First-principles data

## Hf3 Si2 (P4/mbm, No. 127), -0.5% biaxial strain in the (001) plane
PBEsol results
mean atomic volume: 17.5 Å³/atom

## Cd3ZnHgSe3Te2 (Cm)
r²SCAN results
mean atomic volume: 29.9 Å³/atom

## Cd2 Mg1 S1 Se1 Te1 (Cm, No. 8), +2% biaxial strain in the (001) plane
PET-OMat-S+D3(BJ) (machine-learned potential) results
mean atomic volume: 28.8 Å³/atom

## Ga5PAs4 (I-4m2)
MS1 results
mean atomic volume: 22.5 Å³/atom

## Pt1 Si1 V6 (Pm-3, No. 200)
LDA results
mean atomic volume: 12.7 Å³/atom

## Al1 Mg2 Sn1 (I4/mmm, No. 139)
r²SCAN+D3(BJ) results
mean atomic volume: 20.4 Å³/atom

## Al1 Ca1 Ga3 O7 (P1, No. 1)
HSE06 results
mean atomic volume: 13.3 Å³/atom

## Se1 Te5 Zr3 (P3m1, No. 156)
r²SCAN+D3(BJ) results
mean atomic volume: 30.0 Å³/atom

## ordered Mg<sub>0.5</sub>Zn<sub>0.5</sub>S (I-42d, No. 122)
BLYP results
mean atomic volume: 23.1 Å³/atom

## ordered In<sub>0.25</sub>Al<sub>0.25</sub>Ga<sub>0.5</sub>As (I-4, No. 82)
HSE06 results
mean atomic volume: 24.2 Å³/atom

## C4 Si1 Ta2 W1 (P3m1, No. 156), -0.8% biaxial strain in the (0001) plane
r²SCAN+SOC results
mean atomic volume: 12.7 Å³/atom

## Co2 Pb2 Sr1 (I4/mmm, No. 139)
SevenNet-0 (machine-learned potential) results
remark: doubtful: it relaxed to a cell whose proportions differ from the given one's by over 8%
mean atomic volume: 22.8 Å³/atom

## As1 Cu3 S4 (P-43m, No. 215)
PBEsol results
mean atomic volume: 17.9 Å³/atom
experiment: As1 Cu3 S4 (Pmn21): volume = 18.27 Å³/atom (diffraction)

## As4 Ga5 In2 P3 (R3m, No. 160)
GFN1-xTB (tight binding) results
mean atomic volume: 23.8 Å³/atom

## aluminium monotelluride (C2/m, No. 12)
rev-vdW-DF2 results
mean atomic volume: 31.9 Å³/atom

## O4 Sn1 Ti1 (I-4m2, No. 119)
mBEEF results
mean atomic volume: 12.7 Å³/atom

## Mg3 Mn1 Y2 (P4/mmm, No. 123)
PET-OMat-S (machine-learned potential) results
remark: doubtful: it relaxed to a cell whose proportions differ from the given one's by over 8%
mean atomic volume: 24.0 Å³/atom

## In2Ga3Al2Sb7 (R3m)
r²SCAN results
mean atomic volume: 30.8 Å³/atom

## NbTa2Ge2Si4 (C222)
MACE-MPA-0 (machine-learned potential) results
mean atomic volume: 15.0 Å³/atom

## Ba2Ga3Si (P6/mmm), -2% biaxial strain in the (11-20) plane
PBEsol results
mean atomic volume: 25.9 Å³/atom

## C2 Hf1 Mo3 N2 (P3m1, No. 156)
PBEsol results
mean atomic volume: 10.5 Å³/atom

## Ag1 Au1 Te1 Y2 (P-6m2, No. 187)
TM results
mean atomic volume: 25.9 Å³/atom

## Se8 Sn3 Te1 (R-3m, No. 166)
HSE06+D3(BJ) results
mean atomic volume: 25.2 Å³/atom

## Ag1 Zn5 (P4/mmm, No. 123)
MACE-MPA-0 (machine-learned potential) results
mean atomic volume: 15.4 Å³/atom